HfGeO4 (P-4m2) by DFT-PBEsol (remark: doubtful) => hole effective mass (harmonic mean over directions) 1.634 m0
ordered Zr₀.₅Ti₀.₅CoAs (P4̄m2) by DFT (LDA) => hole effective mass (harmonic mean over directions) 1.106 m0, Voigt–Reuss–Hill shear modulus 97.02 GPa, aggregate Young's modulus Y (VRH) 247.6 GPa, single-crystal elastic constant C11 315.2 GPa, single-crystal elastic constant C12 121.2 GPa
YLaGeI₂, sheet by DFT-r2SCAN => hole effective mass (harmonic mean over directions) 0.545 m0
Ga₂PbO₄ (Cc), under biaxial strain of +0.75% in the (001) plane by GLLB-SC (remark: doubtful) => hole effective mass (harmonic mean over directions) 2.498 m0
GeSi2N4 (P21/m), +1% uniaxial strain along [001], other dimensions held by GFN1-xTB (tight binding) => hole effective mass (harmonic mean over directions) 2.129 m0, E_strained − E_unstrained 1.037 meV per atom, stress along the uniaxial loading direction (positive for tension) 2.795 GPa
AlSc₂N₃ (I4̄m2) by WC => hole effective mass (harmonic mean over directions) 4.252 m0
anatase titanium dioxide by DFT-PBE => hole effective mass (harmonic mean over directions) 1.460 m0; vs measured: hole mass = 0.8 m_e (anatase)
cubic cesium lead bromide (Pm3̄m), +1.6% [111] uniaxial strain, lateral dimensions fixed by DFT-r2SCAN => hole effective mass (harmonic mean over directions) 0.187 m0, E_strained − E_unstrained 0.778 meV per atom, stress along the uniaxial loading direction (positive for tension) 0.430 GPa; vs measured: unstrained CsPbBr3 (Pnma): hole mass = 0.24 m_e (single crystal, angle-resolved photoelectron spectroscopy)